compound; space group; system; method; remark; result; experiment
TaCoAl10; R-3; -; DFT (PBE); -; density of states within about 0.4 eV of the Fermi level 0.353 states/eV per atom; -
Zr2Nb2WC5; R-3m; -; PET-OMat-S (machine-learned potential); -; "elastic constant C44 188.5 GPa; Poisson's ratio (Hill average) 0.244; longitudinal speed of sound in a polycrystal 7.472 km/s; transverse speed of sound in a polycrystal 4.349 km/s; elastic Debye temperature 630.5 K"; -
InAl2Sb3; I-4m2, No. 119; -; DFT (r2SCAN); -; "density 4.721 g/cm³; mean distance to the nearest neighbour 2.708 Å; lattice constant a 4.457 Å; lattice constant c 18.91 Å; mean distance from the In site to its 4 nearest neighbours 2.810 Å"; -
ordered Sc0.625Al0.375N; P-6m2, No. 187; ordered P-6m2 structure with 25% unlike-atom pairs; DFT-LDA; doubtful: it includes the strain energy of another functional's geometry; energy of formation -1.89 eV/atom; -
matlockite PbFCl; -; -; DFT (PBE); -; hole mass (harmonic mean over directions) 1.575 m_e; -
BaSrTi2O6 (BST50); Pm, No. 6; 1.5 GPa; DFT (PBEsol); -; volume 12.2 Å³/atom; -
YMn2O4; I41/a; -; r²SCAN+rVV10; not the ground state; largest spin moment on one atom 3.334 μB; -
Mo2S2SeTe; P3m1, No. 156; -; DFT (PBE); doubtful: it includes the strain energy of another functional's geometry; energy of formation -0.59 eV/atom; -
Sr2TiRuO6; P4/mmm, No. 123; at the lattice parameters of Ba2TiRuO6; DFT (PBEsol); -; net moment 0.01 μB/atom; -
YbAu2In; Fm-3m; +1.5% biaxial strain in the (111) plane, other dimensions held; LDA (VWN); -; "density of states within about 0.2 eV of the Fermi level 1.183 states/eV per atom; mean Fermi velocity 3.374 10⁵ m/s"; -
D022 NbPd3; I4/mmm, No. 139; -; DFT-LDA; -; "density of states within about 0.2 eV of the Fermi level 0.473 states/eV per atom; mean Fermi velocity 4.609 10⁵ m/s"; -
SnZnO2; P4mm, No. 99; -; r²SCAN+D3(BJ); -; hole mass (harmonic mean over directions) 0.832 m_e; -
Sn2GePb; Pmm2; -; DFT (PBE); -; bulk modulus 34 GPa; -
Cu2SnGeO6; R3, No. 146; 4 GPa; hybrid DFT (HSE06); -; calculated band gap 0.00 eV; -
AuCuMn2Sb2; Cm, No. 8; -0.5% [001] uniaxial strain; DFT (PBE); -; volume 20.5 Å³/atom; -
BaSrNb2O6; P4/mmm, No. 123; -; DFT (PBEsol); -; density of states within about 0.2 eV of the Fermi level 0.249 states/eV per atom; -
Cu2PbO2; C2/c, No. 15; -2.25% biaxial (010) strain at constant perpendicular cell length; DFT (PBE); -; "energy relative to the unstrained cell 7.600 meV/atom; mean in-plane stress, positive in tension -3.296 GPa"; -
Li2Cr3TeO8; R-3m, No. 166; -; DFT (PBE); -; largest spin moment on one atom 2.937 μB; -
Ba2ZrSnO6; P4/mmm, No. 123; -0.5% [100] uniaxial strain; rigid-ion Morse (force field); -; "energy relative to the unstrained cell 0.326 meV/atom; uniaxial stress, positive in tension -1.462 GPa"; -
CdMnCl4; -; sheet; PBEsol+U; -; net moment 0.83 μB/atom; -
orthorhombic barium fluoride; -; -; DFT (PBEsol); doubtful; mean electron mass 0.79 m_e; -
ScGaN2O8; P-4, No. 81; -; DFT (r2SCAN); -; mean electron mass 2.54 m_e; -
B2 NiAl; Pm-3m; -; DFT (PBE); -; "density of states within about 0.2 eV of the Fermi level 0.427 states/eV per atom; mean Fermi velocity 6.875 10⁵ m/s; energy relative to the P213 structure -25.57 meV/atom"; -
ordered Sn0.5Ge0.5; P63/mmc, No. 194; 6 GPa; DFT-LDA; -; volume 21.1 Å³/atom; -
monoclinic nickel diphosphide; -; (100) biaxial strain, ε = +0.8%; MACE-MPA-0+D3(BJ) (machine-learned potential); -; volume 14.3 Å³/atom; unstrained NiP2 (C2/c): volume 14.50 Å³/atom (diffraction)
Au4PbSiP2Sb2; Amm2, No. 38; -; rSCAN; -; density of states within about 0.2 eV of the Fermi level 0.316 states/eV per atom; -
BaSrZr2O6; Amm2, No. 38; Amm2 starting geometry; SevenNet-l3i5 (machine-learned potential); -; energy of formation -3.21 eV/atom; -
PbFe2ZrO6; R3; -; DFT (PBE); doubtful; mean electron mass 6.99 m_e; -
MgHgZn2S4; P3m1, No. 156; -; DFT (PBE); -; "hole mass (harmonic mean over directions) 0.439 m_e; shear modulus (Hill average) 22.56 GPa; Young's modulus (Hill average) 60.14 GPa; elastic constant C11 89.64 GPa; elastic constant C12 45.17 GPa"; -
InAlN2; P3m1; +1.5% uniaxial strain along [0001]; DFT (PBEsol); -; volume 13.0 Å³/atom; -
GaAlBN3; Cm; at 8 GPa; DFT-LDA; -; hole mass (harmonic mean over directions) 0.840 m_e; -
Hf2SiN4; Cc, No. 9; -; DFT (PBEsol); -; mean electron mass 1.47 m_e; -